DFT results

MoP in I41md was studied in DFT (PBE), where its calculated density equals 7.229 g/cm3, its average nearest-neighbour interatomic distance equals 2.460 Å, its a-axis length equals 3.222 Å, its cell length c equals 11.23 Å and its mean bond length between the Mo site and its 6 nearest neighbours equals 2.465 Å. As measured, MoP (hexagonal, P-6m2) has a density of 7.34 g/cm³ (298 K). TiZrSr₂O₆ in Amm2 was studied in DFT (PBE), where its calculated density equals 5.098 g/cm3, its average nearest-neighbour interatomic distance equals 2.134 Å, its a-axis length equals 4.069 Å, its b-axis lattice constant equals 8.083 Å, its cell length c equals 8.127 Å and its closest interatomic contact involving titanium equals 1.897 Å. Within r2SCAN meta-GGA, Co₃Hf in R-3m is found to have a calculated density of 11.49 g/cm3, an average nearest-neighbour interatomic distance of 2.500 Å, an a-axis length of 5.271 Å, a cell length c of 19.20 Å and a mean bond length between the Co site and its 12 nearest neighbours of 2.622 Å. Within r2SCAN meta-GGA, SnZr₃Ba₄O₁₂ in P4/mmm is found to have a calculated density of 6.410 g/cm3, an average nearest-neighbour interatomic distance of 2.257 Å, an a-axis length of 4.194 Å, a cell length c of 16.70 Å and a mean bond length between the Sn site and its 6 nearest neighbours of 2.078 Å. Zr₂Au in I4/mmm was studied in DFT-LDA, where its calculated density equals 10.47 g/cm3, its average nearest-neighbour interatomic distance equals 2.932 Å, its a-axis length equals 3.246 Å, its cell length c equals 11.42 Å and its mean bond length between the Au site and its 8 nearest neighbours equals 2.932 Å. In the lab, it shows a = 3.28, c = 11.6 Å (C11b). Bi₂Au₃Pd₂Si₃ in P2/m was studied in DFT (PBEsol), where its calculated density equals 11.27 g/cm3, its average nearest-neighbour interatomic distance equals 2.557 Å, its a-axis length equals 5.792 Å, its b-axis lattice constant equals 3.742 Å, its cell length c equals 9.337 Å and its conventional unit cell angle β equals 108.0 °. Within DFT (PBEsol), HfZn₂SiO₆ in R3 is found to have a calculated density of 7.122 g/cm3, an average nearest-neighbour interatomic distance of 1.873 Å, an a-axis length of 5.084 Å, a cell length c of 13.54 Å and a mean bond length between the Hf site and its 6 nearest neighbours of 2.074 Å. Heusler MnNi2Ge in Fm-3m was studied in DFT (PBEsol), where its calculated density equals 8.702 g/cm3, its average nearest-neighbour interatomic distance equals 2.476 Å, its a-axis length equals 5.718 Å and its mean bond length between the Ni site and its 8 nearest neighbours equals 2.476 Å. Experimentally, it has a = 5.822 Å (L2_1 Heusler, cubic, 300 K, x-ray diffraction). Within DFT (PBE), Pb₂SeTe in P-4m2 is found to have a calculated density of 5.738 g/cm3, an average nearest-neighbour interatomic distance of 3.037 Å, an a-axis length of 5.033 Å, a cell length c of 7.093 Å and a mean bond length between the Pb site and its 4 nearest neighbours of 3.081 Å. Pb₄SSe₂Te in Pm was studied in rev-vdW-DF2, where its calculated density equals 7.834 g/cm3, its average nearest-neighbour interatomic distance equals 2.986 Å, its a-axis length equals 4.431 Å, its b-axis lattice constant equals 4.391 Å, its cell length c equals 12.49 Å and its conventional unit cell angle β equals 90.24 °. GaIn₂P₃ in Cm was studied in DFT (PBE), where its calculated density equals 4.433 g/cm3, its average nearest-neighbour interatomic distance equals 2.467 Å, its a-axis length equals 15.25 Å, its b-axis lattice constant equals 4.093 Å, its cell length c equals 9.782 Å and its conventional unit cell angle β equals 105.6 °. Sn₂CuAg in P3m1 was studied in DFT (PBEsol), where its calculated density equals 8.418 g/cm3, its average nearest-neighbour interatomic distance equals 2.734 Å, its a-axis length equals 3.213 Å, its cell length c equals 9.023 Å and its mean bond length between the Sn site and its 12 nearest neighbours equals 3.170 Å.